According to r²SCAN+rVV10, a neutral sulfur vacancy defect (VS) (site 3 of 3) in W3MoS6Se2 (space group P-6m2) (36-atom cell) has an average outward displacement of the defect's nearest neighbors of 0.003 Å and a greatest distance moved by any host atom of 0.090 Å.
At the PBEsol+DMFT level, cobalt-site nickel (NiCo) in CoAg2Al2 (space group R3m) (1 in 7) shows a largest persistent d-electron local moment in the paramagnet of 0.604 μB and a max. d-shell μ_inst of 1.512 μB.
At the optPBE-vdW level, the (100) surface of CaAu2GaAl (space group P4/nmm) (8.6 Å film) shows an E_vac − E_F of 4.15 eV.
According to DFT-r2SCAN, scandium-site hafnium (HfSc) in delafossite ScCuO2 (space group R-3m) (1 in 13) has an a-axis lattice constant of 3.221 Å, a cell length c of 17.05 Å, a ⟨d_NN⟩ (dopant site, 6-fold coordination) of 2.094 Å and an atomic volume change ΔΩ/Ω_0 of 0.430 %.
At the r²SCAN+D3(BJ) level, Sb2SeTe2 (space group P-1) shows an a-axis lattice constant of 4.196 Å, a cell parameter along the b axis of 11.09 Å and a cell length c of 11.31 Å.
At the TM level, a neutral indium vacancy defect (VIn) (site 5 of 5) in In5GaAl2As8 (space group Pm) (32-atom cell, from the pure elements) (remark: doubtful: it includes the strain energy of another functional's geometry) shows a ΔE_f of 3.14 eV.
At the DFT-HSE06 level, RuPdGa2 (110) (space group Fm-3m) (8.5 Å film) shows a D(E) averaged from about 0.2 eV below to about 0.2 eV above E_F of 0.328 states/eV per atom.
At the DFT-PBEsol level, TiBi2 (101) (space group I4/mcm) (11.2 Å film) shows an E_vac − E_F of 4.07 eV.
According to DFT-PBEsol, the (010) surface of GaAl2P2Sb (space group Cm) (8.0 Å film) has an EA of 4.30 eV.
At the sX-LDA level, the (010) surface of Sc2SbBi (space group Pbcm) (10.8 Å film) shows a theoretical band gap of 0.00 eV.
As measured, V3S4 (P63/m) has a = 9.118, c = 3.304 Å (295 K, diffraction). According to DFT-r2SCAN, V3S4 (space group P63/m) has an a-axis lattice constant of 9.088 Å, a cell length c of 3.235 Å, a mass per unit volume of 4.035 g/cm^3, a mean nearest-neighbour (NN) spacing of 2.334 Å and a mean V–neighbor distance (8 nearest neighbors) of 2.479 Å.
According to r²SCAN+rVV10, the (11-20) surface of InAlPSb (space group R3m) (6.3 Å film) has a surface energy γ of 0.58 J/m2.
According to DFT-HSE06, Sc3RhIn3Sn2 (space group P-62m) has a D(E) averaged from about 0.2 eV below to about 0.2 eV above E_F of 0.266 states/eV per atom.
At the PBEsol+SOC level, PuMn2Si2 (100) (space group I4/mmm) (7.6 Å film) shows a surface energy γ of 2.28 J/m2.
At the DFT-PBEsol level, a (010)-oriented slab of PbO2 (about 15 Å thick, with Se for the outermost O) shows a D(E) averaged from about 0.2 eV below to about 0.2 eV above E_F of 0.139 states/eV per atom.
According to DFT (LDA), CdPbHg2Zn2S6 (space group P1) (remark: doubtful: it includes the strain energy of another functional's geometry) has a ΔH_mix relative to CdHgZnS3 (C2) and PbHgZnS3 (C2) of 7.059 meV/atom.